compound	space group	system	method	volume [Å^3/atom]	experiment
Mg4SnSe2Te3	R3m, no. 160	+2% biaxial strain in the (0001) plane	r2SCAN	25.9	-
Nb2O2I3Br	P1, no. 1	-	r2SCAN+D3(BJ)-ATM	26.4	-
Zr2Hf3Ir	R-3m, no. 166	-	r2SCAN	21.3	-
Cu2InGaS4	I-4, no. 82	-	HSE06	20.3	-
AuInSe2	P1, no. 1	-	r2SCAN	27.5	-
SrNiF6	R-3m, no. 166	-	r2SCAN+rVV10	11.8	volume 12.02 Å³/atom (diffraction)
In3AlP2As2	P3m1, no. 156	-3% uniaxial strain along [1-100]	GFN1-xTB (tight binding)	25.1	-
chalcopyrite zinc silicon diarsenide	-	-	PBEsol+D3	20.9	-
Zr2SSe2Te	Pm, no. 6	+2.4% uniaxial strain along [001]	LDA	24.5	-
HgMg3S2Te2	R3m, no. 160	-	vdW-DF3-opt2	28.4	-
La2RuCuZn4	Amm2, no. 38	-	PET-MAD-S 1.6 (machine-learned potential)	19.3	-
MgBeZn2Se4	R3m, no. 160	-	HSE06	22.4	-
NaAg4Br5	I4/mmm, no. 139	+1.6% biaxial strain in the (001) plane	MACE-MPA-0 (machine-learned potential)	25.9	-
BaPdZn2	R3m	-	r2SCAN+SOC	24.3	-
MgTa2O6	Imm2	-	PBEsol	12.1	MgTa2O6 (P42/mnm): volume 11.38 Å³/atom (diffraction)
ordered Mg0.2Cd0.8Te	R3m, no. 160	+2.25% uniaxial strain along [1-100]	r2SCAN	35.2	-